{"formula": "PbSi4", "sg": "I-4m2", "xc": "MACE-MPA-0 (machine-learned potential)", "C44 [GPa]": 28.50}
{"formula": "ordered Hg0.75Zn0.25Se", "sg": "P3m1", "xc": "Stillinger-Weber (force field)", "C44 [GPa]": 16.50, "Poisson's ratio from the Hill-averaged bulk and shear moduli": 0.337, "polycrystalline longitudinal sound velocity [km/s]": 3.279, "polycrystalline shear wave velocity [km/s]": 1.625, "elastic Debye temperature θ_D [K]": 181.8}
{"formula": "Ga2AlAs2Sb", "sg": "P3m1", "xc": "PET-MAD-S 1.6 (machine-learned potential)", "C44 [GPa]": 33.42, "Poisson's ratio from the Hill-averaged bulk and shear moduli": 0.247, "estimated Vickers hardness (empirical correlation) [GPa]": 5.555, "polycrystalline longitudinal sound velocity [km/s]": 4.734, "polycrystalline shear wave velocity [km/s]": 2.744, "elastic Debye temperature θ_D [K]": 310.9}
{"formula": "tungsten phosphide (WP)", "sg": "I4_1md", "xc": "PET-OMAD-S (machine-learned potential)", "remark": "doubtful: differences from other cells or methods may come from unequal k-meshes, smearings or other settings", "C44 [GPa]": 93.38, "Poisson's ratio from the Hill-averaged bulk and shear moduli": 0.325, "polycrystalline longitudinal sound velocity [km/s]": 5.498, "polycrystalline shear wave velocity [km/s]": 2.799, "elastic Debye temperature θ_D [K]": 384.8, "observed": "WP (Pnma): Debye temperature = 472 K (single crystal, calorimetric, low-temperature specific heat)"}
{"formula": "CoCuNi2", "sg": "I-4m2", "xc": "PET-OMat-S (machine-learned potential)", "C44 [GPa]": 113.9, "Poisson's ratio from the Hill-averaged bulk and shear moduli": 0.316, "polycrystalline longitudinal sound velocity [km/s]": 5.636, "polycrystalline shear wave velocity [km/s]": 2.921, "elastic Debye temperature θ_D [K]": 437.4}
{"formula": "RuZrMo4N6", "sg": "P3m1", "xc": "MACE-MPA-0 (machine-learned potential)", "C44 [GPa]": 132.8}
{"formula": "BiCaSr", "sg": "I4/mmm", "xc": "SevenNet-0 (machine-learned potential)", "C44 [GPa]": 7.44, "Poisson's ratio from the Hill-averaged bulk and shear moduli": 0.324, "polycrystalline longitudinal sound velocity [km/s]": 2.702, "polycrystalline shear wave velocity [km/s]": 1.379, "elastic Debye temperature θ_D [K]": 138.0}
{"formula": "zirconium germanate (ZrGeO4)", "sg": "P-42_1m", "xc": "rigid-ion Morse (force field)", "C44 [GPa]": 134.3, "Poisson's ratio from the Hill-averaged bulk and shear moduli": 0.276, "polycrystalline longitudinal sound velocity [km/s]": 8.909, "polycrystalline shear wave velocity [km/s]": 4.958, "elastic Debye temperature θ_D [K]": 737.9}
{"formula": "SnSi5", "sg": "P3m1", "xc": "GFN1-xTB (tight binding)", "C44 [GPa]": 30.31}
{"formula": "AlAsGaSb", "sg": "R3m", "xc": "SevenNet-l3i5 (machine-learned potential)", "C44 [GPa]": 21.65}
{"formula": "Mo3N6Nb2Zr", "sg": "P3m1", "xc": "PET-OMAD-S (machine-learned potential)", "C44 [GPa]": 210.0, "Poisson's ratio from the Hill-averaged bulk and shear moduli": 0.258, "polycrystalline longitudinal sound velocity [km/s]": 7.904, "polycrystalline shear wave velocity [km/s]": 4.517, "elastic Debye temperature θ_D [K]": 684.2}
{"formula": "CrCuFe2Ti4", "sg": "R3m", "xc": "SevenNet-0 (machine-learned potential)", "C44 [GPa]": 35.49}
{"formula": "rhombohedral antimony selenide", "xc": "rev-vdW-DF2", "C44 [GPa]": 26.99}
{"formula": "Ba2SrNb3O9", "sg": "P-3m1", "xc": "SevenNet-l3i5 (machine-learned potential)", "C44 [GPa]": 91.11, "Poisson's ratio from the Hill-averaged bulk and shear moduli": 0.307, "polycrystalline longitudinal sound velocity [km/s]": 6.599, "polycrystalline shear wave velocity [km/s]": 3.481, "elastic Debye temperature θ_D [K]": 479.3}
{"formula": "In3PAs2", "sg": "I-4m2", "xc": "GFN1-xTB (tight binding)", "C44 [GPa]": 21.45, "Poisson's ratio from the Hill-averaged bulk and shear moduli": 0.366, "estimated Vickers hardness (empirical correlation) [GPa]": 2.548, "polycrystalline longitudinal sound velocity [km/s]": 3.887, "polycrystalline shear wave velocity [km/s]": 1.788, "elastic Debye temperature θ_D [K]": 198.6}
{"formula": "AlBNP", "sg": "P3m1", "xc": "PET-MAD-S 1.6+D3(BJ) (machine-learned potential)", "C44 [GPa]": 85.88, "Poisson's ratio from the Hill-averaged bulk and shear moduli": 0.206, "polycrystalline longitudinal sound velocity [km/s]": 10.36, "polycrystalline shear wave velocity [km/s]": 6.301, "elastic Debye temperature θ_D [K]": 922.2}
{"formula": "In3GaAl2Sb6", "sg": "P3m1", "xc": "PET-OMAD-S (machine-learned potential)", "C44 [GPa]": 20.44, "Poisson's ratio from the Hill-averaged bulk and shear moduli": 0.286, "estimated Vickers hardness (empirical correlation) [GPa]": 3.424, "polycrystalline longitudinal sound velocity [km/s]": 3.801, "polycrystalline shear wave velocity [km/s]": 2.082, "elastic Debye temperature θ_D [K]": 218.3}
{"formula": "ordered Mg0.5Zn0.5F2", "sg": "P-42_1m", "xc": "SevenNet-0+D3(BJ) (machine-learned potential)", "C44 [GPa]": 38.89}
{"formula": "Ba2O6PbTi", "sg": "P4/mmm", "xc": "MACE-MPA-0 (machine-learned potential)", "C44 [GPa]": 66.12, "Poisson's ratio from the Hill-averaged bulk and shear moduli": 0.262, "polycrystalline longitudinal sound velocity [km/s]": 5.538, "polycrystalline shear wave velocity [km/s]": 3.144, "elastic Debye temperature θ_D [K]": 424.3}
{"formula": "InGaSb2", "sg": "P3m1", "xc": "DFT (PBE)", "remark": "doubtful", "C44 [GPa]": 18.61, "Poisson's ratio from the Hill-averaged bulk and shear moduli": 0.261, "estimated Vickers hardness (empirical correlation) [GPa]": 3.402, "polycrystalline longitudinal sound velocity [km/s]": 3.608, "polycrystalline shear wave velocity [km/s]": 2.053, "elastic Debye temperature θ_D [K]": 211.3}
{"formula": "ordered Cd0.8Zn0.2O", "sg": "R-3m", "xc": "SevenNet-l3i5 (machine-learned potential)", "C44 [GPa]": 42.81, "Poisson's ratio from the Hill-averaged bulk and shear moduli": 0.371, "polycrystalline longitudinal sound velocity [km/s]": 4.913, "polycrystalline shear wave velocity [km/s]": 2.224, "elastic Debye temperature θ_D [K]": 317.9}
{"formula": "N2NbTi", "sg": "P4/mmm", "case": "constrained to the HfTiN2 lattice", "xc": "MACE-MPA-0 (machine-learned potential)", "C44 [GPa]": 58.36, "Poisson's ratio from the Hill-averaged bulk and shear moduli": 0.320, "polycrystalline longitudinal sound velocity [km/s]": 7.266, "polycrystalline shear wave velocity [km/s]": 3.741, "elastic Debye temperature θ_D [K]": 564.9}
{"formula": "GaN5Sc2Y2", "sg": "R3m", "xc": "SevenNet-l3i5 (machine-learned potential)", "C44 [GPa]": 91.38}
{"formula": "YScN2", "sg": "P4/mmm", "xc": "DFT (PBEsol)", "remark": "doubtful", "C44 [GPa]": 139.3, "Poisson's ratio from the Hill-averaged bulk and shear moduli": 0.200, "polycrystalline longitudinal sound velocity [km/s]": 8.426, "polycrystalline shear wave velocity [km/s]": 5.159, "elastic Debye temperature θ_D [K]": 724.0}